Simulation summary

Calculations on Ba(OH)Br in Pnma, no. 62 with DFT-r2SCAN yield a mean atomic volume of 22 Å3/atom.
With DFT-PBE, we obtain for HfTiSi in I4/mmm, no. 139 a net magnetic moment μ of 0.0 μB per atom.
Calculations on KCuFeSe2 in Cccm with DFT-r2SCAN yield a net magnetic moment μ of 0.0 μB per atom.
Calculations on FeCoSi in Pnma with DFT-r2SCAN yield an enthalpy of formation of -0.2 eV/atom.
Calculations on AgNiCl4 in P1, no. 1 with r2SCAN+U yield a maximum on-site magnetic moment of 1.68 μ_B, a net magnetization of 0.00 T and an energy gain of the FM state over the most stable alternative spin configuration of -2 meV per magnetic atom.
With r2SCAN+rVV10, we obtain for Ta3SI7 in P3m1, no. 156 a mass density of 7.24 g/cm^3, a formation energy ΔE_cp relative to the most competing phases of -9 meV/atom and a cohesion energy of 4.14 eV/atom.
With r2SCAN+rVV10, we obtain for Ba2P2S6 in R-3m, no. 166 an enthalpy of formation of -1.4 eV/atom.
With r2SCAN+rVV10, we obtain for Cd2Mn3Fe2S8 in Cm a mass density of 3.83 g/cm^3, a formation energy ΔE_cp relative to the most competing phases of 65 meV/atom and a cohesion energy of 3.94 eV/atom.
Calculations on KLuCdF6 in P-3, no. 147 with DFT-r2SCAN yield an enthalpy of formation of -3.5 eV/atom.
Calculations on Mn3O4(OH)2 in C2 with r2SCAN+U yield a maximum on-site magnetic moment of 4.03 μ_B and a net magnetization of 1.34 T.
With DFT-r2SCAN, we obtain for K2RuO4 in C2/m, no. 12 a net magnetic moment μ of 0.0 μB per atom.
Calculations on Cs2BeF4 in F-43m with DFT-PBE yield a net magnetic moment μ of 0.0 μB per atom.
Calculations on SrEuSe2 in P-3m1, no. 164 with r2SCAN+U, with Eu²⁺ and U = 5 eV yield a r2SCAN+U energy of the lowest unoccupied 4f state of 9.9 eV and a position of the highest occupied 4f level (r2SCAN+U) of -0.5 eV.
Experiment gives CsCuZrS3 (Cmcm) a band gap of 1.42 eV (diffuse reflectance). Calculations on CsCuZrS3 in Cmcm with DFT-HSE06 yield a computed bandgap of 1.5 eV.
Calculations on Ra2BiO3I in P2_1/m, no. 11 with DFT-HSE06 yield a computed bandgap of 4.4 eV.
With r2SCAN+rVV10, we obtain for MgMn4Se5 in Cmcm, no. 63 a mass density of 5.36 g/cm^3, a formation energy ΔE_cp relative to the most competing phases of 23 meV/atom and a cohesion energy of 3.93 eV/atom.
With r2SCAN+rVV10, we obtain for PtGeTe in Pca2_1, no. 29 a mass density of 10.61 g/cm^3, a formation energy ΔE_cp relative to the most competing phases of 9 meV/atom and a cohesion energy of 4.73 eV/atom.
In experiments on AlN (P63mc), the volume is 10.43 Å³/atom (diffraction). Calculations on rocksalt AlN with r2SCAN+rVV10 yield a mean atomic volume of 8 Å3/atom.
Experimentally, CaZn2P2 (P-3m1) has a volume of 19.31 Å³/atom (diffraction). With DFT-PBE, we obtain for CaZn2P2 in P-3m1, no. 164 a mean atomic volume of 19 Å3/atom.
Calculations on Cs2MnO3 in Cmcm with r2SCAN+U (remark: the magnetic order is undecided) yield a maximum on-site magnetic moment of 2.50 μ_B, a net magnetization of 0.26 T and an energy gain of the FM state over the most stable alternative spin configuration of 0.0 meV per magnetic atom.
Calculations on Li9NSe3 in Pm-3m, no. 221 with DFT-r2SCAN yield a net magnetic moment μ of 0.0 μB per atom.
With DFT-r2SCAN, we obtain for Cs2Be2(SO4)3 in Cm, no. 8 a net magnetic moment μ of 0.0 μB per atom.
Calculations on UPtSi in Cmcm, no. 63 with DFT-r2SCAN yield a mean atomic volume of 20 Å3/atom.
Calculations on AcTiO3 in R-3c, no. 167 with DFT-r2SCAN yield an enthalpy of formation of -3.5 eV/atom.